[r2SCAN] Fe2MnGa in P4/mmm, #123: largest atomic moment = 3.16 μB, magnetisation = 1.88 T, size of the spin polarisation at Fermi level = 69 %, lead of parallel spins over the best other order = 28 meV per magnetic atom
[r2SCAN] ScTi2W2MoC6 in P6_3/mmc, #194: magnetic moment = 0.00 μB/atom
[AMSET (on r²SCAN's bands)] lanthanum orthoantimonate in P2_1/c, #14, wavelength: 213, thickness: 1200, diameter: 40, bias: 3, gap: HSE06, bands: semilocal: mobility of electrons in the photodiode = 31.4 cm²/(V s), mobility of holes in the photodiode = 1.9 cm²/(V s)
[DD-RSH-CAM with spin-orbit coupling] MgZr(BO3)2 in R-3: computed band gap = 8.02 eV
[r²SCAN+rVV10] ErSi in Pnma: formation energy = -0.93 eV/atom
[r²SCAN+rVV10] NASICON-type sodium zirconium phosphate: volume = 14.1 Å³/atom [measured: volume = 14.15 Å³/atom (diffraction)]
[r2SCAN] silver gallium sulfide in Pmc2_1, #26, (010) slab: ionization potential = 5.43 eV
[r2SCAN] CsRb5BaSi8O20 in Pc, #7: magnetic moment = 0.00 μB/atom